## LiInSn$_{2}$O$_{6}$ (R3)
r2SCAN results
remark: without LO-TO splitting
ω$_{max}$(Γ): 702 cm^-1

## Zn$_{6}$S$_{3}$Se$_{2}$Te (P$\bar{4}$m2)
Stillinger-Weber (force field) results
remark: without LO-TO splitting
ω$_{max}$(Γ): 436 cm^-1

## Ca$_{2}$BiSbO$_{6}$ (R$\bar{3}$)
PBEsol results
remark: without LO-TO splitting
ω$_{max}$(Γ): 649 cm^-1

## La$_{2}$ZrScGe$_{2}$ (Immm)
PET-OMAD-S (machine-learned potential) results
remark: without LO-TO splitting
ω$_{max}$(Γ): 232 cm^-1

## Li$_{3}$AlGa$_{2}$O$_{6}$ (P$\bar{3}$1m)
MACE-MPA-0 (machine-learned potential) results
remark: without LO-TO splitting
ω$_{max}$(Γ): 630 cm^-1

## Be2CdSSe2 (Cmc21)
PBEsol results
remark: without LO-TO splitting
ω$_{max}$(Γ): 534 cm^-1

## HgTe (F-43m), +2.4% biaxial strain in the (001) plane
Stillinger-Weber (force field) results
remark: without LO-TO splitting
ω$_{max}$(Γ): 168 cm^-1
lab value: HgTe (zinc blende, F-43m): highest zone-centre phonon 116 cm⁻¹ (film, 1.5 K, resonant Raman scattering)

## Ga$_{5}$P$_{2}$As$_{2}$Sb (R3m), 6 GPa
GAM results
remark: without LO-TO splitting
ω$_{max}$(Γ): 385 cm^-1

## Pt3RhCu2Al6 (I4mm)
r2SCAN results
remark: without LO-TO splitting
ω$_{max}$(Γ): 345 cm^-1

## Ga2SeS (P3m1), +1.5% uniaxial strain along [1-100], other dimensions held
r2SCAN+D3(BJ) results
remark: without LO-TO splitting
ω$_{max}$(Γ): 338 cm^-1
lab value: unstrained GaSe0.5S0.5 (alloy, layered hexagonal, P63/mmc): highest zone-centre phonon 340 cm⁻¹ (Raman spectroscopy)

## NbPtS$_{2}$Se$_{2}$ (P$\bar{3}$m1)
r2SCAN+D3(BJ) results
remark: without LO-TO splitting
ω$_{max}$(Γ): 371 cm^-1

## Ti$_{2}$In$_{2}$N (R$\bar{3}$m)
r2SCAN results
remark: without LO-TO splitting
ω$_{max}$(Γ): 560 cm^-1

## LiSr$_{2}$AgO$_{4}$ (P4/mmm), -1.5% [001] uniaxial strain
MACE-MPA-0+D3(BJ) (machine-learned potential) results
remark: without LO-TO splitting
ω$_{max}$(Γ): 548 cm^-1

## TiPtSi (F$\bar{4}$3m)
PET-OMAD-S (machine-learned potential) results
remark: without LO-TO splitting
ω$_{max}$(Γ): 301 cm^-1

## Sr$_{4}$ZnCdAs$_{4}$ (Cm)
PET-OMat-S (machine-learned potential) results
remark: without LO-TO splitting
ω$_{max}$(Γ): 178 cm^-1

## Al$_{3}$P$_{2}$As (Imm2)
PET-MAD-S 1.6+D3(BJ) (machine-learned potential) results
remark: without LO-TO splitting
ω$_{max}$(Γ): 439 cm^-1